Simulation summary

Compound	Symmetry	observed	Method	Volume [Å³ per atom]
AlMnMgS4	No. 74	-	r²SCAN	19
CdCa2Cs3Cl9	No. 164	-	r2SCAN+rVV10	30
Mn3Fe5O12	P1	-	r2SCAN+U	10
Hg5Na	No. 65	-	r²SCAN	25
OsDyB4	No. 55	-	r²SCAN	10
Au2PdSr2Ba2	No. 12	-	r²SCAN	36
Ru4V3Mg	No. 123	-	r²SCAN	14
NiBa2P3	No. 14	-	r²SCAN	24
Zr4Sr3BaSe12	No. 6	-	r2SCAN+rVV10	26
PuGdO4	No. 141	-	r2SCAN+U	13
CdMgS2	No. 115	-	r²SCAN	24
HfZnN2	No. 166	-	r²SCAN	14
RuSr2LiN4	No. 11	-	r²SCAN	15
Pt8Zr	No. 139	-	r²SCAN	16
ZnCo2Hf	No. 123	-	r²SCAN	13
AgBiAuSe3	P21/m	-	r2SCAN+rVV10	24
V3O4F2	No. 2	-	r2SCAN+U	11
VCsAt3	No. 194	-	r2SCAN+rVV10	41
PdV	No. 123	-	r²SCAN	14
Tl2AgScF6	I4/m	-	r²SCAN	17
C14H13NO7	P21	-	r2SCAN+rVV10	9
PdCu6Sn	P-6m2	-	r²SCAN	13
(C4H6O6)(C4H4N2)	P1	volume = 9.63 Å³/atom (293 K, diffraction)	r2SCAN+rVV10	9
HfPuNa2S4	No. 10	-	r²SCAN	22
Sc4C2SbTe	No. 187	-	r²SCAN	18
CaSe2	No. 205	-	r2SCAN+rVV10	28
Ga2In5Zr4	No. 10	-	r²SCAN	21
MgZr2Pt	P4mm	-	r²SCAN	20
PuUTl2Br8	No. 10	-	r2SCAN+U	40
C6H15Cu6NS5	P-1	volume = 12.21 Å³/atom (293 K, diffraction)	r2SCAN+rVV10	11
Bi2TiHf3P2	No. 156	-	r²SCAN	21
Re2NiO8	No. 12	-	r2SCAN+U+rVV10	14